Measurements on Bi2Se2Te (alloy, R-3m) find a band gap of 0.25 eV (ARPES at 10-80 K).
Q: What does HSE06+D3(BJ) give for skippenite (Bi2Se2Te) in R-3m, rhombohedral?
A: The calculated direct band gap is 1.061 eV.

Task: estimate the DFT (r2SCAN) result for rhombohedral GaAlB2N4 in R3m, rhombohedral (biaxial ε_∥ = +1%, (0001) plane).
Answer: calculated direct band gap 4.089 eV

Q: What does DFT (r2SCAN) give for tetragonal BeZn2CdS4 in P-42m, tetragonal (at the lattice parameters of BeZn2CdSe4)?
A: The calculated direct band gap is 2.127 eV.

Task: estimate the rVV10 result for monoclinic InGa2Te2Se in Cm, monoclinic (ε_biax = +3% in the (001) plane, all other strains zero).
Answer: calculated direct band gap 0.456 eV

Task: estimate the revTPSS result for tetragonal Cd2SnGeP4 in I-4, tetragonal (ε_biax = +3.6% in the (100) plane, all other strains zero).
Answer: calculated direct band gap 0.385 eV

Task: estimate the rVV10 result for Sn2S3Se in P-1.
Answer: calculated direct band gap 0.552 eV

Q: What does hybrid DFT (HSE06) give for Mg4As2O in I4/mmm?
A: The calculated direct band gap is 2.216 eV.

Q: What does DFT (LDA) give for rhombohedral Cu2ZrCl6 in R-3, rhombohedral?
A: The calculated direct band gap is 1.709 eV.

Task: estimate the HSE12 result for monoclinic Ag2CdGeTe2Se2 in C2, monoclinic (ε_biax = +1.5% in the (100) plane, all other strains zero).
Answer: calculated direct band gap 0.928 eV

Task: estimate the hybrid DFT (HSE06) result for Al3P2As in P3m1.
Answer: calculated direct band gap 3.288 eV

Task: estimate the DD-r2SCANH result for Li6Au2IBr3 in C2.
Answer: calculated direct band gap 3.504 eV

In experiments on SnS2 (CdI2 type, P-3m1) at ambient pressure, the smallest direct gap is 2.88 eV (single crystal, forbidden direct transitions, optical absorption).
Q: What does rev-vdW-DF2 give for 4H-SnS2 in P63mc (at 2 GPa)?
A: The calculated direct band gap is 1.222 eV.

Q: What does r2SCAN0 give for hexagonal KAuI2 in P63/mmc, hexagonal?
A: The calculated direct band gap is 5.065 eV.

Task: estimate the SCAN+rVV10 result for monoclinic SrInS2Cl in C2/m, monoclinic (at the lattice parameters of SrBiS2Cl).
Answer: calculated direct band gap 1.668 eV

Q: What does AM05 give for trigonal Cd5HgZn2Te8 in P3m1, trigonal?
A: The calculated direct band gap is 0.314 eV.

Q: What does DD-r2SCANH give for rhombohedral Sn3TeSe5 in R3, rhombohedral (ε_biax = +1.5% in the (0001) plane, all other strains zero)?
A: The calculated direct band gap is 1.192 eV.

Task: estimate the PBE0 result for orthorhombic Be2CdSSe2 in Cmc21, orthorhombic.
Answer: calculated direct band gap 4.280 eV, G_H 39.61 GPa, Young's modulus (Voigt–Reuss–Hill average) 100.7 GPa, Poisson's ratio (Hill) 0.271, aggregate compressional wave velocity V_P 5.235 km s⁻¹ and polycrystalline shear wave velocity 2.933 km s⁻¹

Task: estimate the hybrid DFT (HSE06) result for trigonal InAl2P2As in P3m1, trigonal.
Answer: calculated direct band gap 2.518 eV and hole effective mass (harmonic mean over directions) 0.282 m0

Experimentally, unstrained YTaO4 (C2/c) has a band gap of 5.0 eV (transmittance).
Task: estimate the HISS result for orthorhombic YTaO4 in Pnc2, orthorhombic (at the lattice parameters of ScTaO4).
Answer: calculated direct band gap 6.059 eV

Q: What does vdW-DF-C09 give for rhombohedral NaLaTi2O6 in R3, rhombohedral?
A: The calculated direct band gap is 2.405 eV.

Task: estimate the DFT (PBEsol) result for orthorhombic SrCaSn2O6 in Imm2, orthorhombic (at the lattice parameters of SrPbSn2O6).
Answer: calculated direct band gap 1.872 eV

Task: estimate the DFT (PBEsol) result for tetragonal KLaHf2O6 in P4/mmm, tetragonal (at the lattice parameters of KLaTi2O6).
Answer: calculated direct band gap 3.593 eV

Q: What does hybrid DFT (HSE06) give for trigonal GaBP2 in P3m1, trigonal (biaxial ε_∥ = +3%, (0001) plane)?
A: The calculated direct band gap is 0.979 eV, the energy relative to the unstrained structure is 22.19 meV atom⁻¹ and the avg. in-plane stress (+ = tension) is 7.118 GPa.

Task: estimate the r2SCAN+D3(BJ)-ATM result for In5GaAs3PSb2 in P1 (-2.4% biaxial strain in the (010) plane).
Answer: calculated direct band gap 0.167 eV